With GW (G0W0 from r2SCAN), we obtain for KRhSe₂ in #160 a computed minimum vertical band gap of 1.678 eV.

Calculations on SiO₂ in #14 (+1.5% (100) biaxial strain) with DFT (LDA) yield a computed minimum vertical band gap of 6.354 eV. As measured, unstrained SiO2 (P42/mnm) has an optical gap of 8.75 eV (single crystal, 290 K, optical absorption threshold).

With r2SCAN+D3(BJ), we obtain for Li₂TiCl₆ in #148 a computed minimum vertical band gap of 2.435 eV.

With rev-vdW-DF2, we obtain for Sc₃In₂YN₆ in #164 a computed minimum vertical band gap of 1.383 eV.

Calculations on AgAlSTe in #24 (at the lattice parameters of AgGaSTe) with GW (G0W0 from HSE06) yield a computed minimum vertical band gap of 2.403 eV.

Calculations on CuGa₂AsS₂ in #119 (-1% uniaxial strain parallel to [100]) with HISS yield a computed minimum vertical band gap of 1.705 eV, a strain-induced change in total energy of 0.778 meV/atom and a σ (uniaxial, tension positive) of -1.263 GPa.

Calculations on Mg₃Zn₂Se₅ in #119 with DFT-HSE06 yield a computed minimum vertical band gap of 3.027 eV.

Calculations on TaIrGe in #216 (+2.4% (110) biaxial strain) with DFT-HSE06 yield a computed minimum vertical band gap of 2.092 eV.